crystal & space group & system & theory & remark & result & observed \\
\hline
rhombohedral CoZnO2 & R-3m & C2/m symmetry prior to optimization & PW91 & - & theoretical Eg 0.00 eV & - \\
monoclinic ordered Zr0.25Ti0.75O2 & Cm & +1% (010) biaxial strain & PBEsol & - & CBM effective mass 0.70 mₑ & - \\
trigonal ordered NbSe1.5Te0.5 & P3m1 & - & r2SCAN+rVV10 & - & theoretical Eg 0.00 eV & - \\
orthorhombic ordered W0.5Mo0.5Se2 & Pmma & +0.5% (001) biaxial strain & PBE+D3(BJ) & - & E_strained − E_unstrained 0.409 meV per atom; average in-plane stress (tensile positive) 0.654 GPa & - \\
tetragonal ordered PbZr0.5Hf0.5O3 & P4mm & - & PBE & - & frequency of the lowest Γ-point optical mode (negative values denote imaginary frequencies) -52.63 cm^-1; average ε∞ 6.005; long-wavelength index of refraction (isotropic average) 2.450; birefringence (ne − no) -0.076 & - \\
orthorhombic TiSi2O6 & C222 & - & PBEsol & - & directional harmonic mean hole mass ⟨1/mh*⟩⁻¹ 2.142 mₑ & - \\
Bi2Se3 & - & isolated sheet & PBEsol+D3(BJ) & - & electron affinity 4.97 eV & - \\
cubic ordered Mg0.75Cd0.25O & Pm-3m & -2% (001) biaxial strain & PET-OMAD-S (machine-learned potential) & - & volume per atom 10.4 Å³/atom & - \\
TiSi2 & I4/mmm & - & rSCAN & doubtful: it includes the strain energy of another functional's geometry & energy relative to the Fddd phase 210.1 meV per atom & - \\
tetragonal Sr2NbZrO6 & P4/mmm & - & PBEsol & - & volume per atom 13.5 Å³/atom & - \\
Si3C & R3m & -2% uniaxial strain along [0001] & PBEsol & doubtful: the k-mesh, or the interpolation on it, may be too coarse; without LO-TO splitting & highest phonon wavenumber at q = 0 (without LO–TO splitting) 726 cm^-1 & - \\
cubic Ca3AsSb & Pm-3m & +1.2% uniaxial strain parallel to [110] & PET-OMat-S (machine-learned potential) & without LO-TO splitting & highest phonon wavenumber at q = 0 (without LO–TO splitting) 303 cm^-1 & - \\
fluorite-type SiO2 & - & - & PBE+D3 & - & volume per atom 8.1 Å³/atom & SiO2 (P3221): volume 12.55 Å³/atom (diffraction) \\
orthorhombic ordered Ga0.5Al0.5N & Pmn21 & +1.6% biaxial (001) strain at constant perpendicular cell length & HSE06@PBE & - & theoretical Eg 3.81 eV & - \\
In2GaAlS6 & R3 & at 2 GPa & PBE & - & volume change -2.503 % & - \\
rhombohedral LiBiO3 & R-3c & -3% biaxial (0001) strain at constant perpendicular cell length & PBEsol & - & E_strained − E_unstrained 22.26 meV per atom; average in-plane stress (tensile positive) -10.10 GPa & - \\